Computed values

CsMn2P2 in I4/mmm, -1.6% biaxial strain in the (001) plane | LDA | net spin moment: 0.71 μB per atom
NiPtCoFe in Pmmm, no. 47 | PBEsol | lattice constant a: 3.587 Å | b: 3.609 Å | cell length c: 3.682 Å | volumetric mass density: 12.84 g cm⁻³ | mean nearest-neighbour (NN) spacing: 2.544 Å
bcc iron in Im-3m, no. 229, uniaxially strained by -1.2% along [001] | CHGNet 0.3.0 (machine-learned potential) | strain energy E_s: -0.020 meV/atom | uniaxial normal stress (compression negative): -0.043 GPa
hexagonal lanthana in P-3m1, no. 164 | r²SCAN | atomic volume: 16.4 Å³ per atom; vs experiment: La2O3 (Ia-3): volume 18.62 Å³/atom (diffraction)
rock salt calcium sulfide in Fm-3m, no. 225, at 6 gigapascals | HSE06 | calculated E_g^dir: 4.388 eV; vs experiment: CaS (Fm-3m) at ambient pressure: smallest direct gap 5.34 eV
FeSb2 in Pnnm | PBE | maximum site-projected spin moment: 1.064 μB
GaInSc2O6 in P-6m2, no. 187 | PBE | electron band mass: 0.38 m0
W4S3Se4Te in P3m1, no. 156, at 1 gigapascals | r2SCAN+D3(BJ) | atomic volume: 19.7 Å³ per atom